DFT results

- RbBe<sub>2</sub>BO<sub>3</sub>F<sub>2</sub> in R32, No. 155, neutral F vacancy (V<sub>F</sub>), 36-atom cell: HSE06@PBE calculated maximum gap around the Fermi energy 5.661 eV, calculated HOMO-LUMO gap 1.406 eV, net spin magnetisation per cell 1 Bohr magnetons, largest atomic spin magnetic moment 0.067 Bohr magnetons [observed: undoped RbBe2BO3F2 (R32): optical gap 8.18 eV (UV absorption edge)]
- AlBN<sub>2</sub> in Cm, No. 8: HSE06@PBE calculated maximum gap around the Fermi energy 4.269 eV, calculated HOMO-LUMO gap 4.269 eV
- YLuTa<sub>2</sub>O<sub>8</sub> in P2, No. 3: PBE calculated maximum gap around the Fermi energy 4.101 eV, calculated HOMO-LUMO gap 4.101 eV
- NaLiTaNbO<sub>6</sub> in R3, No. 146: PBE+U calculated maximum gap around the Fermi energy 3.180 eV, calculated HOMO-LUMO gap 3.180 eV
- TiSi<sub>2</sub>O<sub>6</sub> in C2, No. 5, Ag at the Ti position (Ag<sub>Ti</sub>), 1 in 4: HSE06+D3(BJ)-ATM calculated maximum gap around the Fermi energy 3.028 eV, calculated HOMO-LUMO gap 0.799 eV, net spin magnetisation per cell 1 Bohr magnetons, largest atomic spin magnetic moment 0.288 Bohr magnetons
- SnSi<sub>2</sub>O<sub>6</sub> in C2, No. 5, neutral Si-on-Sn antisite (Si<sub>Sn</sub>), 36-atom cell: HSE06@PBE calculated maximum gap around the Fermi energy 5.196 eV, calculated HOMO-LUMO gap 5.196 eV
- smithsonite (zinc(II) carbonate), neutral Zn vacancy (V<sub>Zn</sub>), 40-atom cell: PBEsol (remark: doubtful: the moment doesn't fit the electron count, so bands are partly filled on this k-mesh) calculated maximum gap around the Fermi energy 3.832 eV, calculated HOMO-LUMO gap 0.000 eV
- WMoS<sub>2</sub>Se<sub>2</sub> in Pm, No. 6, Cl at the S position (Cl<sub>S</sub>) (site 2 of 4), 1 in 8: r2SCAN+rVV10 calculated maximum gap around the Fermi energy 0.526 eV, calculated HOMO-LUMO gap 0.000 eV [observed: WMoS2Se2 (alloy, P63/mmc): optical gap 1.74 eV (nanostructure, UV-Vis absorbance)]
- GaAl<sub>3</sub>N<sub>2</sub>P<sub>2</sub> in Pm, No. 6: PBE+D3 calculated maximum gap around the Fermi energy 0.650 eV, calculated HOMO-LUMO gap 0.650 eV
- indium monochloride in Cmcm, No. 63, Cd at the In position (Cd<sub>In</sub>), 12.5% Cd: HSE06 calculated maximum gap around the Fermi energy 0.425 eV, calculated HOMO-LUMO gap 0.238 eV, net spin magnetisation per cell 1 Bohr magnetons, largest atomic spin magnetic moment 0.229 Bohr magnetons
- schafarzikite-type NiSb<sub>2</sub>O<sub>4</sub>, neutral O vacancy (V<sub>O</sub>) (next to 2 Ni and 1 Sb), 28-atom cell: PBEsol0 (remark: not the ground state) calculated maximum gap around the Fermi energy 1.637 eV, calculated HOMO-LUMO gap 1.637 eV, net spin magnetisation per cell 8 Bohr magnetons, largest atomic spin magnetic moment 1.697 Bohr magnetons
- ScIn<sub>2</sub>AlO<sub>6</sub> in R3, No. 146, neutral Al vacancy (V<sub>Al</sub>), 40-atom cell: PBEsol calculated maximum gap around the Fermi energy 2.530 eV, calculated HOMO-LUMO gap 0.000 eV
- FePI in Pmn2<sub>1</sub>, No. 31: HSEsol calculated maximum gap around the Fermi energy 1.325 eV, calculated HOMO-LUMO gap 1.325 eV
- InGaAlP<sub>3</sub> in Imm2, No. 44: HSE06@PBE calculated maximum gap around the Fermi energy 2.205 eV, calculated HOMO-LUMO gap 2.205 eV
- ordered Al<sub>0.25</sub>In<sub>0.75</sub>As in P-43m, No. 215, Ti at the In position (Ti<sub>In</sub>), 1 in 12: PBEsol calculated maximum gap around the Fermi energy 0.518 eV, calculated HOMO-LUMO gap 0.000 eV
- boron nitride in P-6m2, No. 187, neutral N vacancy (V<sub>N</sub>) (site 2 of 2), 36-atom cell: B3LYP calculated maximum gap around the Fermi energy 3.350 eV, calculated HOMO-LUMO gap 1.230 eV, net spin magnetisation per cell 1 Bohr magnetons, largest atomic spin magnetic moment 0.102 Bohr magnetons [observed: undoped BN (P-6m2): optical gap 6.04 eV (deep-UV cryogenic micro-photoluminescence of the exciton)]
- wolframite indium orthotantalate: HSE06 calculated maximum gap around the Fermi energy 5.099 eV, calculated HOMO-LUMO gap 5.099 eV
- InGaAlAs<sub>3</sub> in Cm, No. 8, neutral As vacancy (V<sub>As</sub>) (next to 2 Al, 1 Ga and 1 In), 36-atom cell: PBE (remark: doubtful: the moment doesn't fit the electron count, so bands are partly filled on this k-mesh) calculated maximum gap around the Fermi energy 0.472 eV, calculated HOMO-LUMO gap 0.000 eV
- Rb<sub>2</sub>ZnNiCl<sub>6</sub> in P-3, No. 147, Cs at the Rb position (Cs<sub>Rb</sub>), 1 in 6: HSE06 calculated maximum gap around the Fermi energy 3.715 eV, calculated HOMO-LUMO gap 3.715 eV, net spin magnetisation per cell 6 Bohr magnetons, largest atomic spin magnetic moment 1.608 Bohr magnetons
- TiGeO4 in Pnc2, Bi substituting for Ti, 1 in 4: RPBE calculated maximum gap around the Fermi energy 0.959 eV, calculated HOMO-LUMO gap 0.000 eV
- W<sub>2</sub>Mo<sub>2</sub>S<sub>5</sub>Se<sub>3</sub> in P3m1, No. 156, neutral Mo-on-W antisite (Mo<sub>W</sub>) (next to 3 S and 3 Se), 48-atom cell: HSE06@PBE calculated maximum gap around the Fermi energy 0.778 eV, calculated HOMO-LUMO gap 0.778 eV
- Cd<sub>5</sub>ZnS<sub>6</sub> in P3m1, No. 156: r2SCAN calculated maximum gap around the Fermi energy 1.680 eV, calculated HOMO-LUMO gap 1.680 eV
- SrGaGeH in P3m1: PBEsol+D3 calculated maximum gap around the Fermi energy 0.305 eV, calculated HOMO-LUMO gap 0.305 eV
- MgCd<sub>2</sub>ZnS<sub>4</sub> in Pm, No. 6, neutral S vacancy (V<sub>S</sub>) (next to 3 Cd and 1 Mg), 32-atom cell: r2SCAN calculated maximum gap around the Fermi energy 2.547 eV, calculated HOMO-LUMO gap 2.547 eV
- ordered Si<sub>0.5</sub>Ge<sub>2.5</sub>N<sub>4</sub> in Pm, No. 6, neutral interstitial O atom (O<sub>i</sub>), 28-atom cell: HSE06@PBE calculated maximum gap around the Fermi energy 3.465 eV, calculated HOMO-LUMO gap 3.465 eV
- Mg<sub>2</sub>AsI in P3m1, No. 156, Al at the Mg position (Al<sub>Mg</sub>) (3-fold site), under -0.75% of biaxial strain in the (0001) plane (on the ordered crystal's own axes), 1 in 18: r2SCAN calculated maximum gap around the Fermi energy 1.364 eV, calculated HOMO-LUMO gap 0.000 eV
- ordered Ge<sub>0.5</sub>Si<sub>0.5</sub>O<sub>2</sub> in C2, No. 5, N at the O position (N<sub>O</sub>) (site 2 of 5), 6.25% N: PBE calculated maximum gap around the Fermi energy 1.820 eV, calculated HOMO-LUMO gap 1.118 eV
- CdGa2S4 in Fd-3m, Sb substituting for Cd, 12.5% Sb: r2SCAN calculated maximum gap around the Fermi energy 0.765 eV, calculated HOMO-LUMO gap 0.000 eV [observed: undoped CdGa2S4 (I-4): band gap 3.44 eV (298 K, direct; nature of gap disputed, absorption)]
- rutile-type zirconium oxide, neutral O interstitial (O<sub>i</sub>), 24-atom cell: r2SCAN+rVV10 calculated maximum gap around the Fermi energy 4.206 eV, calculated HOMO-LUMO gap 4.206 eV [observed: undoped ZrO2 (phase not stated): band gap 5.8 eV]
- Sc5Al2N7 in R-3m, O substituting for N (site 3 of 4), 4.76% O: PBE calculated maximum gap around the Fermi energy 0.444 eV, calculated HOMO-LUMO gap 0.000 eV
- InGa2N3 in P63mc: LDA calculated maximum gap around the Fermi energy 0.695 eV, calculated HOMO-LUMO gap 0.695 eV
- WMoSe<sub>2</sub>Te<sub>2</sub> in P3m1, No. 156, neutral Se vacancy (V<sub>Se</sub>) (next to 3 W), 24-atom cell: HSEsol calculated maximum gap around the Fermi energy 0.788 eV, calculated HOMO-LUMO gap 0.788 eV